Calculated properties

With BEEF-vdW, we obtain for NiAs-type titanium monoantimonide a volume of 22 Å³/atom. As measured, TiSb (P63/mmc) has a volume of 22.91 Å³/atom (diffraction).
With SCAN, we obtain for monoclinic K<sub>2</sub>Ge<sub>2</sub>F<sub>4</sub>ICl in Pm a volume of 25 Å³/atom.
With DFT-LDA, we obtain for tetragonal Sc<sub>5</sub>Co<sub>4</sub>Sn in P4/mmm a density of states within about 0.2 eV of the Fermi level of 0.558 states/eV per atom, a shear modulus (Hill average) of 52.34 GPa, a Young's modulus (Hill average) of 137.4 GPa, an elastic constant C11 of 218.5 GPa, an elastic constant C12 of 70.38 GPa and an elastic constant C13 of 80.71 GPa.
Calculations on cubic LuOH in F-43m with r²SCAN yield a volume of 11 Å³/atom.
With HSE, we obtain for hexagonal KAuBa<sub>2</sub>Sb<sub>2</sub> in P-6m2 a density of states within about 0.4 eV of the Fermi level of 0.278 states/eV per atom.
Calculations on rhombohedral MnZr<sub>3</sub>O<sub>8</sub> in R-3m with r2SCAN+rVV10 yield a calculated band gap of 1.5 eV.
With MACE-MPA-0 (machine-learned potential), we obtain for monoclinic ordered Mo<sub>0.5</sub>W<sub>2.5</sub>Ta in Pm a formation energy of -0.1 eV/atom.
With HSE06+D3, we obtain for CO2-III in Cmce a mean electron effective mass of 0.71 m_e.